DFT results

PET-OMAD-S (machine-learned potential) gives FeSi-type RuSi [P213] (+0.8% uniaxial strain along [110]) an average volume per atom of 13 Å³/atom. HSE06 predicts that chalcopyrite AgAlSe2 (-0.8% uniaxial strain along [110]) has an average volume per atom of 25 Å³/atom. In the lab, unstrained AgAlSe2 (I-42d) shows a volume of 23.83 Å³/atom (diffraction).